Calculated properties

wurtzite gallium(III) nitride / LDA (remark: doubtful: it includes the strain energy of another functional's geometry) / formation enthalpy: -0.71 eV atom⁻¹; vs measured: formation enthalpy -160 kJ/mol (298 K, thermochemical tables)
orthorhombic ordered Sn0.5Si0.5 (No. 51) / PET-OMat-S (machine-learned potential) / formation enthalpy: 0.16 eV atom⁻¹
NaCuZn2H6 (Fm-3m) / RPBE / formation enthalpy: 0.38 eV atom⁻¹
orthorhombic Au2Rb5CsGe8 (No. 25) / r2SCAN (remark: doubtful: it includes the strain energy of another functional's geometry) / formation enthalpy: -0.32 eV atom⁻¹
CrSn2 (P6222) / PET-OMat-S (machine-learned potential) / formation enthalpy: 0.37 eV atom⁻¹
monoclinic SnGe4SiN8 (No. 6) / LDA (remark: doubtful: it includes the strain energy of another functional's geometry) / formation enthalpy: -0.49 eV atom⁻¹
trigonal MoW2N3 (No. 156) / PBEsol (remark: doubtful: it includes the strain energy of another functional's geometry) / formation enthalpy: -0.23 eV atom⁻¹
tetragonal TiHfLi2K2N4 (No. 121) / PBE / formation enthalpy: -0.89 eV atom⁻¹
trigonal ordered Cd0.5Hg0.5Te (No. 156) / PBEsol / formation enthalpy: -0.27 eV atom⁻¹
monoclinic AlGaO3 (No. 8) / LDA / formation enthalpy: -2.72 eV atom⁻¹
trigonal NbTaSrBa3O9 (No. 156) / PBE / formation enthalpy: -2.93 eV atom⁻¹
Nb2PdSe6, 2D sheet / PBE / formation enthalpy: -0.71 eV atom⁻¹
monoclinic NbTaLu6O14 (No. 12) / MACE-MPA-0 (machine-learned potential) / formation enthalpy: -3.54 eV atom⁻¹
monoclinic Sn3Ge2SiN8 (No. 6) / revPBE+D3(BJ) (remark: doubtful: it includes the strain energy of another functional's geometry) / formation enthalpy: 0.01 eV atom⁻¹
monoclinic CdZn3Mg2O6 (No. 8) / PBE (remark: doubtful: it includes the strain energy of another functional's geometry) / formation enthalpy: -1.66 eV atom⁻¹
ScInAl2O6 (Cm) / PBE (remark: doubtful: it includes the strain energy of another functional's geometry) / formation enthalpy: -2.72 eV atom⁻¹